Compound  Symmetry  System  Functional  Remark  Result  experiment
GeSi7  P-43m  -3.6% biaxial strain in the (001) plane  LDA (VWN)  doubtful: the gap is so narrow that the bands may be crossed or inverted  calculated minimum vertical band gap 0.015 eV  -
CdMnSe2  Cm  -  GGA-PBEsol  -  V/N 25.8 A^3/atom  -
Al3PAsSb  Cm  -  HSE06@PBE  -  calculated band gap 1.47 eV  -
TaWC2  P3m1  -3.6% uniaxial strain along [1-100]  r²SCAN  -  V/N 13.3 A^3/atom  -
Y2Ni2BiSb  R3m  -  GGA-PBEsol  -  calculated band gap 0.24 eV  -
WMo5N6  C2/m  +2% uniaxial strain along [010]  PET-OMAD-S (machine-learned potential)  -  V/N 9.9 A^3/atom  -
L12 PdCu3  -  -2% biaxial strain in the (001) plane  PET-OMat-S (machine-learned potential)  without LO-TO splitting  maximum zone-center phonon frequency (no LO-TO splitting) 243 1/cm  -
B1 chromium nitride  -  -  GGA-PBE  not the ground state  magnetic moment per atom 1.32 μB per atom  -
sodium bismuth sulfide  R-3m  at 4.5 GPa  PBE0  -  calculated band gap 2.79 eV  NaBiS2 (alloy, Fm-3m): band gap 1.4 eV (nanostructure, optical absorption)
hcp Fe  P63/mmc  +3% uniaxial strain along [11-20]  PET-OMAD-S (machine-learned potential)  -  V/N 10.0 A^3/atom  unstrained Fe (Im-3m): volume 11.70 Å³/atom (8 K, diffraction)
wurtzite AlN  P63mc  -2.4% uniaxial strain along [11-20], other dimensions held  GGA-PBEsol  -  total (electronic + ionic) dielectric constant 8.4  unstrained AlN (hexagonal, P63mc): static permittivity 8.9 (at 1 MHz)
Sr2HfSnO6  Fm-3m  -  r2SCAN+D3(BJ)-ATM  -  effective mass of electrons 0.36 m_e  -
indium(I) bromide  Pm-3m  -  MACE-MPA-0 (machine-learned potential)  -  V/N 33.6 A^3/atom  InBr (Cmcm): volume 32.67 Å³/atom (diffraction)
KBiHf2O6  Amm2  at 15 GPa  rSCAN  -  hole effective mass (harmonic mean over directions) 1.637 m_e  -
Mo3ReS8  P-6m2  +2.4% biaxial strain in the (0001) plane, other dimensions held  optB88-vdW  -  near-Fermi-level density of states (DOS, window half-width ≈ 0.4 eV) 0.279 states/eV per atom  -
MnRh6Co  P-6m2  -1.2% uniaxial strain along [1-100]  GGA-PBE  -  magnetic moment per atom 0.04 μB per atom  -
double perovskite Ba2CoWO6  -  +0.75% biaxial strain in the (001) plane  PET-OMat-S (machine-learned potential)  -  elastic strain energy 0.489 meV per atom; half-trace of the in-plane stress tensor (compression negative) 0.868 GPa  -
Ga3AlAs4  Pm  -1% biaxial strain in the (001) plane  GFN1-xTB (tight binding)  -  V/N 23.0 A^3/atom  -
TiSn3S7Te  R3m  -0.75% biaxial strain in the (0001) plane  GGA-PBE  -  lattice strain Δd/d_0 of the (0001) planes 0.446 %  -
Mo2SSe3  -  sheet, -1.6% biaxial strain in its plane  GGA-PBEsol  doubtful  effective mass of electrons 0.84 m_e  -
ordered Ge0.75Si0.25O2  C2  +3% uniaxial strain along [100], other dimensions held  HSE06@PBE  -  calculated minimum vertical band gap 5.449 eV  -
SiO2  P6222  +2% biaxial strain in the (10-10) plane, other dimensions held  MACE-MPA-0 (machine-learned potential)  -  elastic strain energy 10.94 meV per atom; half-trace of the in-plane stress tensor (compression negative) 6.057 GPa  -
ilmenite-type cadmium metastannate  -  -  HSE  -  calculated minimum vertical band gap 2.825 eV  band gap 3.07 eV (ilmenite)
TiNb2N3  I4/mmm  -  GGA-PBE  -  C33 635.9 GPa; C44 106.1 GPa; ν (Hill average) 0.277; v_L (polycrystal) 8.322 km/s; transverse wave speed c_T in a polycrystalline solid 4.623 km/s; Debye characteristic temperature from elastic data 701.9 K  -
ordered AlTe0.5Se0.25S0.25  P3m1  at 8 GPa  PBE+D3(BJ)  without LO-TO splitting  maximum zone-center phonon frequency (no LO-TO splitting) 508 1/cm  -
ordered W0.5Mo0.5O2  Pnc2  -  SevenNet-0 (machine-learned potential)  doubtful: it relaxed to a cell whose proportions differ from the given one's by over 8%  isotropic shear modulus μ (Hill approximation) 47.67 GPa; VRH-averaged elastic modulus E 130.4 GPa; ν (Hill average) 0.368; v_L (polycrystal) 5.456 km/s; transverse wave speed c_T in a polycrystalline solid 2.496 km/s; Debye characteristic temperature from elastic data 361.5 K  -
antiperovskite La3InN  Pm-3m  -3% biaxial strain in the (001) plane  MACE-MPA-0 (machine-learned potential)  -  V/N 25.8 A^3/atom  unstrained La3InN (Pm-3m): volume 26.96 Å³/atom (diffraction)
CuFeF3  P21/c  -  PBE+U  -  largest atomic spin magnetic moment 3.780 μB  -
beta-silicon carbide  -  -3% biaxial strain in the (001) plane  MACE-MPA-0+D3(BJ) (machine-learned potential)  -  lowest q = 0 optical phonon frequency ν_opt (minus sign if imaginary) 784.1 1/cm  -
WRuCuAl  Pmmm  at 2.5 GPa  GGA-PBE  -  V/N 14.1 A^3/atom  -
Y3Si6N11  P4bm  -1.5% biaxial strain in the (110) plane  GGA-PBEsol  -  cell length a 9.841 Å; c-axis length 4.774 Å; theoretical density 4.234 g/cc; average nearest-neighbor distance 1.805 Å; d_min(Si–first shell) 1.657 Å; longest Si bond length in the first coordination shell 1.742 Å  -
ordered In0.5GaAl0.5O3  R3  +1% biaxial strain in the (0001) plane  GW (G₀W₀@PBE)  -  calculated band gap 3.78 eV  -